We ran HSE06 on Cs2BiF6 (P-3m1) and found that its bulk modulus is 18 GPa.
When NbNiSn (F-43m) is calculated with MACE-MPA-0 (machine-learned potential), the bulk modulus is 168 GPa.
We ran PET-MAD-S 1.6 (machine-learned potential) on LiCaAs (P-6m2) and found that its bulk modulus is 45 GPa.
When marcasite FeS2 (Pnnm) is calculated with PET-OMAD-S (machine-learned potential), the bulk modulus is 163 GPa. Experiment gives it a bulk modulus of 146.5 GPa (powder, high-pressure X-ray diffraction).
We ran MACE-MPA-0 (machine-learned potential) on Cu4Sn2S2Te3Se (P1) and found that its bulk modulus is 44 GPa.
We ran GGA-PBEsol on CaPdGa2Pb (I4mm) and found that its bulk modulus is 62 GPa.
When MgAgIn (F-43m) is calculated with PET-OMAD-S (machine-learned potential), the bulk modulus is 55 GPa.
We ran MACE-MPA-0 (machine-learned potential) on CaMgTl2Br3Cl3 (P1) and found that its bulk modulus is 23 GPa.
When Sr2PdAg (R3m) is calculated with HSE06, the bulk modulus is 23 GPa.
We ran PET-OMat-S (machine-learned potential) on PbHg4S3Se2 (C2/m) and found that its bulk modulus is 50 GPa.
When CuSnBi (F-43m) is calculated with HSE06, the bulk modulus is 63 GPa.
When Sc3In2AlN6 (P-3m1) is calculated with PET-OMAD-S (machine-learned potential), the bulk modulus is 196 GPa.
We ran GGA-PBEsol on BaFeSeO6 (P312) and found that its bulk modulus is 111 GPa.
We ran GGA-PBEsol on La4O (Pm-3m) and found that its bulk modulus is 54 GPa.
When Al2In2PAsSb2 (Fmm2) is calculated with MACE-MPA-0 (machine-learned potential), the bulk modulus is 56 GPa.
When HfZrInN (P-3m1) is calculated with MACE-MPA-0 (machine-learned potential), the bulk modulus is 146 GPa.